First-principles data

Task: estimate the PBE result for Pt₂SiGe in #26 ((001) in-plane biaxial strain of +1%, no out-of-plane cell relaxation).
Answer: ⟨d_NN⟩ 2.452 angstrom, shortest Pt–neighbor distance in the first coordination shell 2.401 angstrom and maximum distance from Pt to its first-shell neighbors 3.024 angstrom

Q: What does MACE-MPA-0 (machine-learned potential) give for Hf₅ZrN₆ in #12?
A: The average volume per atom is 11.7 Å3/atom.

Q: What does PBEsol give for K2PtF4 in I4/mmm?
A: The unit-cell parameter a is 4.477 angstrom, the lattice parameter c is 12.46 angstrom, the density ρ is 4.643 g/cm³ and the ⟨d_NN⟩ is 2.232 angstrom.

Q: What does LDA give for HfSi3O8 in P2 (+1.5% biaxial strain in the (001) plane, other dimensions held)?
A: The conduction-band effective mass is 0.49 m0.

Q: What does PBEsol give for TiReS₂Se₂ in #156 (using the SnReS₂Se₂ cell parameters)?
A: The net magnetization is 0.02 μB/atom.

Q: What does revTPSS give for a 2D form of Bi₄Se₃Te₃ (remark: doubtful)?
A: The EA is 4.64 eV.

Task: estimate the PBEsol result for cubic TiAl₃.
Answer: average DOS within approximately ±0.2 eV of the Fermi level 0.578 states/eV per atom, arithmetic mean of the Voigt and Reuss shear moduli 74.76 GPa, Hill-averaged Young's modulus 183.5 GPa, energy relative to the I4/mmm phase 27.09 meV per atom, Hill-averaged Poisson ratio 0.227 and speed of sound (longitudinal, polycrystalline) 7.806 km/s
Experimentally, TiAl3 (tI8, I4/mmm) has a shear modulus of 93 GPa (polycrystal, average of single-crystal constants). Experimentally, TiAl3 (I4/mmm) has a Young's modulus of 220 GPa (nanoindentation) and a Poisson's ratio of 0.16 (single crystal).

Q: What does MACE-MPA-0 (machine-learned potential) give for double perovskite Cs2AgInF6 in Fm-3m (+3% uniaxial strain along [001])?
A: The average volume per atom is 20.0 Å3/atom.

Task: estimate the PBE0@PBE result for HgInGaS₄ in #39.
Answer: calculated minimum direct energy gap 2.522 eV

Q: What does PET-OMat-S (machine-learned potential) give for PdCuAl4 in P4/mmm?
A: The average volume per atom is 17.0 Å3/atom.

Q: What does r2SCAN+rVV10 give for GaAl₅P₃As₃ in #156 (remark: doubtful: it includes the strain energy of another functional's geometry)?
A: The ΔE_f is -0.62 eV atom⁻¹.

Q: What does PBE give for MgCdS₂ in #166 (uniaxial strain ε = -1.6% along [112̄0])?
A: The average volume per atom is 19.2 Å3/atom.